| Formula | Symmetry | Case | Functional | Remark | Result | measured |
|---|---|---|---|---|---|---|
| ZrSnSe4 | - | sheet, +1.2% biaxial strain in its plane | PW91 | - | near-Fermi-level density of states (DOS, window half-width ≈ 0.2 eV) 0.198 states/eV per atom | - |
| rhombohedral FeLaO3 | - | - | PBE+U | - | enthalpy of formation -2.86 eV/atom | FeLaO3 (Pnma): formation enthalpy = -1351 kJ/mol, or -2.801 eV/atom (compiled experimental thermochemistry) |
| ZnCo2S4 | Fd-3m | +3% uniaxial strain along [001], other dimensions held | DFT-PBEsol | - | strain energy per atom 7.246 meV/atom; stress along the uniaxial loading direction (positive for tension) 5.263 GPa | - |
| Ti2NbHfO8 | Pmmm, No. 47 | - | DFT-PBEsol | - | near-Fermi-level density of states (DOS, window half-width ≈ 0.4 eV) 0.459 states/eV per atom | - |
| ZnPd2 | Cmcm, No. 63 | external pressure of 8 GPa | DFT-PBEsol | - | unit-cell edge length a 3.599 Å; b-axis lattice constant 11.43 Å; unit-cell parameter c 3.952 Å; D_calc 11.37 g/cm3; average nearest-neighbor distance 2.575 Å; avg. NN distance at the Zn site (12 neighbors) 2.678 Å | - |
| ordered Sn0.5Ge0.5O2 | Pmn2_1, No. 31 | ε_biax = +1% in the (010) plane | DFT-PBE | - | CBM effective mass 0.16 m_e | - |
| ordered NiP0.5As0.5 | Amm2, No. 38 | Amm2 atomic arrangement with 50% mixed pairs | DFT-PBEsol | - | average volume per atom 13.0 Å³ per atom | - |
| Ga3Te4 | Fd-3m, No. 227 | - | DFT-PBEsol | - | lowest zone-centre optic mode frequency (negative when imaginary) 14.65 cm^-1 | - |
| InSc2YN4 | Cccm, No. 66 | - | DFT-PBEsol | - | D_calc 5.888 g/cm3; average nearest-neighbor distance 2.253 Å; unit-cell edge length a 6.515 Å; b-axis lattice constant 9.223 Å; unit-cell parameter c 6.564 Å | - |
| LuS | F-43m, No. 216 | - | DFT (r2SCAN) | - | enthalpy of formation -1.75 eV/atom | LuS (Fm-3m): formation enthalpy = -416.6 kJ/mol (powder, 298 K, Knudsen effusion mass spectrometry with Gibbs-Duhem integration) |
| anatase TiO2 | I41/amd | +1.5% biaxial strain in the (001) plane | optB88-vdW | - | strain energy per atom 4.375 meV/atom; mean in-plane normal stress in the tension-positive convention 4.287 GPa | - |
| ordered Ga0.125Al0.875As | C2/m, No. 12 | ε_[100] = -1.5%, uniaxial | PET-OMAD-S (machine-learned potential) | - | strain energy per atom 1.548 meV/atom; stress along the uniaxial loading direction (positive for tension) -1.881 GPa | - |
| TiSnS4 | P3m1 | - | PBE+D3(BJ) | - | enthalpy of formation -0.93 eV/atom | - |
| PdCo3 | P-6m2, No. 187 | at the lattice parameters of Co3Cu | RPBE | - | near-Fermi-level density of states (DOS, window half-width ≈ 0.2 eV) 0.927 states/eV per atom; Fermi-surface average of vF 3.203 10⁵ m/s; electron spin polarization in an energy window around EF -64.61 %; largest single-site spin moment (m_max) 1.761 μB | - |
| cubic CrN | - | - | PET-OMat-S (machine-learned potential) | not the ground state | bulk modulus B0 200 GPa | bulk modulus = 257 GPa (powder, 300 K, synchrotron X-ray diffraction in a large-volume press) |
| TiZrPb2O6 | Pmm2, No. 25 | - | DFT-PBE | doubtful | hole effective mass mh* harmonically averaged over directions 0.567 m_e | - |